DFT results

Crystal, Symmetry, Case, Method, Remark, Result, experiment
NbAgCu₄, "F4̄3m, no. 216", -, HSE06, -, bulk modulus B0 149 GPa, -
Cu₂SnS₃, "Cmc2₁, no. 36", -, MS0, -, cell volume per atom 20.1 A^3/atom, Cu2SnS3 (Cc): volume 20.11 Å³/atom (diffraction)
ordered Na₁.₅Li₀.₅BeS₂, "Cm, no. 8", -, r2SCAN, doubtful, effective mass of electrons 0.39 m_e, -
YInSbAsO₈, "I4̄m2, no. 119", -, MACE-MPA-0 (machine-learned potential), -, lowest zone-center optical phonon frequency (negative if imaginary) 56.70 1/cm, -
Zn₂Hg₄Se₅Te, "P3m1, no. 156", +1% equibiaxial strain in (101̄0), PBEsol, -, elastic strain energy 1.173 meV/atom; mean biaxial stress (tension positive) 0.718 GPa, -
LaYMn2Os2P4, C222, -, r2SCAN, -, cell volume per atom 16.0 A^3/atom, -
ordered TlI₀.₅Cl₀.₅, "Amm2, no. 38", -1% equibiaxial strain in (001), optB88-vdW, -, "theoretical direct gap Eg,dir 1.744 eV", -
Li₂O, "Fm3̄m, no. 225", -, BLYP, -, lowest zone-center optical phonon frequency (negative if imaginary) 413.1 1/cm; one-third of the trace of the high-frequency dielectric tensor 2.766; orientationally averaged refractive index in the long-wavelength limit 1.663; birefringence Δn (ne − no) 0.000, "electronic permittivity 2.68 (infrared reflectivity), refractive index 1.644 (antifluorite (C1), at 589 nm)"
BaHfSb₂, "R3̄m, no. 166", -, AM05, -, D(E) averaged from about 0.2 eV below to about 0.2 eV above EF 0.236 states/eV per atom; average electron speed at the Fermi level 5.703 10⁵ m/s, -
Lu₄Pd₃PtBi₄, "P4̄3m, no. 215", -, HSE06, -, Voigt–Reuss–Hill shear modulus 43.81 GPa; Young's modulus (Voigt–Reuss–Hill average) 113.3 GPa; C11 142.2 GPa; C12 65.80 GPa; C44 48.02 GPa; ν_VRH 0.293, -
V₆IrAl, "Pm3̄, no. 200", -, r2SCAN+SOC, -, D(E) averaged from about 0.2 eV below to about 0.2 eV above EF 0.859 states/eV per atom, -
Mg₂SnSe₄, "I4̄2m, no. 121", using the Mg₂GeSe₄ cell parameters, PBEsol, -, lowest zone-center optical phonon frequency (negative if imaginary) 66.73 1/cm; one-third of the trace of the high-frequency dielectric tensor 6.146; orientationally averaged refractive index in the long-wavelength limit 2.479; birefringence Δn (ne − no) -0.012, -